HfTiIr2Co2Ga2 (space group P-4m2)
functional: LDA
remark: doubtful: it relaxed to a cell whose proportions differ from the given one's by over 8%
volume: 13.4 Å³ per atom

BeZnPb2As4 (space group Fmm2, no. 42)
functional: r²SCAN
volume: 25.1 Å³ per atom

SrGe2Te3 (space group P-3m1, no. 164)
functional: r²SCAN
volume: 30.4 Å³ per atom

C10H6O6 (space group C2/c, no. 15)
functional: r²SCAN+D3(BJ)
remark: doubtful: two programs disagree under rVV10
volume: 9.8 Å³ per atom
measured: volume = 10.47 Å³/atom (296 K, diffraction)